Simulation summary

At the DFT (LDA) level, GeSi2N4 [R3m] shows a m_e* of 0.37 m_e.
At the DFT (PBE) level, ordered Ga0.875Al0.125N [Cm] (-1.5% [010] uniaxial strain, lateral dimensions fixed) shows a mean distance to the closest neighbouring atom of 1.936 angstrom, a distance from nitrogen to the closest atom in its first coordination shell of 1.899 angstrom and a longest N bond length in the first coordination shell of 1.974 angstrom.
According to DFT (PBEsol), Mg2Zn2S3Se [Pm] has a computed smallest direct gap of 1.827 eV.
At the PET-MAD-S 1.6 (machine-learned potential) level, Zr7Nb2 [P-6m2] shows a C44 of 24.78 GPa.
At the PBE+U level, sodium silver chromium oxide (NaAg4CrO4) [Pmmn] shows a lattice parameter a of 6.959 angstrom, a b of 8.326 angstrom and a cell parameter along the c axis of 5.219 angstrom.
According to MACE-MPA-0 (machine-learned potential), hafnium niobium titanium oxide (Hf2NbTiO8) [P-42m] has a C11 of 314.2 GPa, a C12 of 191.1 GPa, a C13 of 134.1 GPa, a C33 of 438.8 GPa and a C44 of -85.97 GPa.
At the DFT (PBEsol) level, MgCd4Se2Te3 [I-4m2] (-1.5% uniaxial strain parallel to [110]) shows a computed smallest direct gap of 0.673 eV.
At the HSE06@PBE level, Na2H2OTe [Pm] shows a computed smallest direct gap of 2.513 eV.
According to LAK, zirconium niobium oxide (Zr3NbO8) [Pmmm] has a computed band-gap energy of 0.00 eV.
According to DFT (PBEsol), a free-standing 2D crystal of TiZrPTe2 has an electron work function of 5.03 eV.
When unstrained WO3 (P21/c) is measured, the volume is 13.22 Å³/atom (diffraction). According to DFT (PBE), tungstia [P-421m] (-0.75% (001) biaxial strain) has an average volume per atom of 14.2 Å³/atom.
At the r2SCAN+rVV10 level, InB7N8 [Cmm2] (at 8 gigapascals) (remark: doubtful) shows a hole conductivity effective mass (directional harmonic mean) of 0.699 m_e.
At the DFT (PBE) level, AuCd-type MoPt (remark: doubtful: it includes the strain energy of another functional's geometry) shows a ΔE_f of -0.33 eV atom⁻¹.
At the rev-vdW-DF2 level, yttrium aluminum nitride (YAlN2) [R3m] shows a hole conductivity effective mass (directional harmonic mean) of 2.222 m_e.
At the DFT (PBEsol) level, Mo3Pt [Pm-3m] shows an electronic DOS in a window of about ±0.2 eV centered on the Fermi energy of 0.830 states/eV per atom, a directionally averaged bare plasma frequency of 7.868 eV and a (ρλ)_avg over directions of 5.505 10⁻¹⁶ Ω m².
According to DFT (PBEsol), a sheet of TiSeTe has a mean distance to the closest neighbouring atom of 2.614 angstrom, a height difference Δz between the highest and lowest atoms of 3.389 angstrom, a lattice parameter a of 3.542 angstrom and a mean bond length between the Ti site and its 6 nearest neighbours of 2.661 angstrom.
At the DFT (PBEsol) level, InGaAlSb3 [P3m1] (-1% uniaxial strain along [1-100]) shows a lattice parameter a of 4.401 angstrom, a cell parameter along the c axis of 10.87 angstrom, a theoretical density of 5.213 g/cm3, a mean distance to the closest neighbouring atom of 2.678 angstrom, a distance from gallium to the closest atom in its first coordination shell of 2.657 angstrom and a longest Ga bond length in the first coordination shell of 2.686 angstrom.
At the DFT (LDA) level, MoReSe3Te [P3m1] shows an electronic DOS in a window of about ±0.2 eV centered on the Fermi energy of 0.584 states/eV per atom and a largest atomic spin magnetic moment of 0.000 μ_B.
According to DFT (PBEsol), hafnium zinc oxide (HfZnO3) [R32] (+2.25% [0001] uniaxial strain, lateral dimensions fixed) has a hole conductivity effective mass (directional harmonic mean) of 1.662 m_e, an E(ε) − E(0) of 4.074 meV per atom and an applied uniaxial stress (σ > 0 for tension) of 5.224 GPa.
According to r2SCAN+rVV10, vanadium tungsten niobium carbide (V2WNb2C5) [R-3m] has an electronic DOS in a window of about ±0.2 eV centered on the Fermi energy of 0.501 states/eV per atom.
As measured, unstrained MnTe (hexagonal NiAs type, P63/mmc) has an ordered moment of 4.8 μB (for Mn, neutron diffraction). According to DFT (PBE), MnTe [P63/mmc] (+2.25% shear strain between [0001] and [1-100]) has a mean magnitude of the group velocity on the Fermi surface of 3.366 10⁵ m/s and a largest atomic spin magnetic moment of 3.670 μ_B.
At the GW (G0W0@PBE) level, ordered Ga0.5Al0.5N [R-3m] shows a computed smallest direct gap of 3.895 eV.
According to DFT (PBEsol), strontium calcium ruthenium oxide (SrCaRu2O6) [Amm2] (-1% uniaxial strain parallel to [010]) has a longest O bond length in the first coordination shell of 2.020 angstrom and an average lateral strain of 0.246 %.
According to PBE+D3(BJ), rock salt silver monochloride [Fm-3m] ((111)-plane biaxial strain: -3%, cell clamped out of plane) has an E(ε) − E(0) of 12.52 meV per atom and a half-trace of the in-plane stress tensor (compression negative) of -3.438 GPa.
At the RPBE level, titanium vanadium germanide (TiVGe4) [F222] (-1.6% (001) biaxial strain) shows an electronic DOS in a window of about ±0.2 eV centered on the Fermi energy of 0.387 states/eV per atom.
According to DFT (PBE), lanthanum iron telluride (LaFeTe3) [Pm-3m] has a ΔE_f of -0.44 eV atom⁻¹.
According to DFT (PBE), Nb3Mo3Co7 [R3m] (-2% uniaxial strain along [0001]) has an average volume per atom of 13.0 Å³/atom.
At the SevenNet-0 (machine-learned potential) level, ruthenium palladium nickel germanide (RuPdNi2Ge4) [Pm] shows a G_VRH of 24.67 GPa, an E_Hill of 69.76 GPa, an isotropic Poisson ratio (VRH) of 0.414, an isotropic aggregate V_P of 4.418 km s⁻¹, a transverse wave speed c_T in a polycrystalline solid of 1.695 km s⁻¹ and a θ_D^el of 232.7 K.
At the WC level, Cu2CN2 [I4/mmm] (-1.5% (100) biaxial strain) shows a computed smallest direct gap of 1.311 eV.
In experiments on HfRu (Pm-3m), the volume is 16.77 Å³/atom (diffraction). At the revPBE level, B2 HfRu [Pm-3m] shows an average volume per atom of 17.4 Å³/atom.
According to DFT (PBE), lithium nickel niobium oxide (Li2Ni3NbO8) [P63mc] has a magnetic moment of 0.21 μB/atom.
At the DFT (PBE) level, InTaO4 [P-4m2] shows a computed band-gap energy of 2.73 eV.